Calculated properties

tetragonal iron(II) telluride (P4/nmm, tetragonal), 2D form, 4 layers thick by PBE+D2 -> workfunction 4.36 eV [measured: FeTe (P4/nmm): work function = 4.43 eV (film, 10 layers, (001) face, UPS)]